First-principles data

With hybrid DFT (HSE06), we obtain for HfSi5C6 (space group P3m1) a calculated minimum direct energy gap of 2.065 eV.
With SevenNet-l3i5 (machine-learned potential), we obtain for BaTiSe3 (space group Amm2) a formation enthalpy of -1.46 eV per atom.
Calculations on Ga2AlAs3 (space group Imm2) with DFT (PBEsol) yield a minimum optical phonon frequency ω_min at the Γ point (imaginary modes negative) of 74.68 cm-1.
Measurements on TiO2 (I41/amd) find a highest zone-centre phonon of 639 cm⁻¹ (anatase, powder, Raman). With DFT (PBEsol), we obtain for anatase TiO2 (remark: without LO-TO splitting) an ω_max(Γ) of 621 cm-1.
Calculations on Gd2Co7-type La2Ni7 with DFT (PBEsol) yield an average DOS within approximately ±0.4 eV of the Fermi level of 0.917 states/eV per atom.
Calculations on monoclinic HfO2 (+3% uniaxial strain along [010], other dimensions held) with DFT (PBE) yield an average nearest-neighbor distance ⟨dNN⟩ of 2.102 Å, a distance from oxygen to the closest atom in its first coordination shell of 2.070 Å and a d_max from O to its first coordination shell of 2.328 Å.
With DFT (PBE), we obtain for Mg3B5C (space group Amm2) a mean atomic volume of 9.2 Å³/atom.
Calculations on ordered AlAs0.5P0.5 (space group P-4m2) (-3% uniaxial strain along [001]) with PBE+D3(BJ) yield a mean atomic volume of 21.2 Å³/atom.
With RPBE, we obtain for TaVSe5 (space group I4mm) (on the lattice of TaNbSe5) a magnetic moment of 0.12 μ_B/atom.
Calculations on ordered Ge0.5Si0.5O2 (space group C2) (-1.5% uniaxial strain along [001], other dimensions held) with HSE06@PBE yield a calculated minimum direct energy gap of 6.115 eV.
Calculations on CaY (space group Pm-3m) (-3% uniaxial strain along [110]) with DFT (r2SCAN) yield a mean atomic volume of 36.0 Å³/atom.
With TPSS, we obtain for Sr2BiVO6 (space group I4/m) (remark: doubtful: it includes the strain energy of another functional's geometry) a formation enthalpy of -2.32 eV per atom.
With PBE+SOC, we obtain for Ag2In (space group P6_3/mmc) an average DOS within approximately ±0.2 eV of the Fermi level of 0.260 states/eV per atom.
With DFT (LDA), we obtain for GaAl2NP2 (space group Imm2) (remark: doubtful: it includes the strain energy of another functional's geometry) a formation enthalpy of -0.70 eV per atom.
Calculations on ordered Ge0.125Si0.875 (space group Cm) (started as P1) with DFT (PBEsol) yield a minimum distance from Si to any other atom of 2.346 Å.
With HSEsol, we obtain for TiWO5 (space group Pmc21) a calculated band gap of 1.94 eV.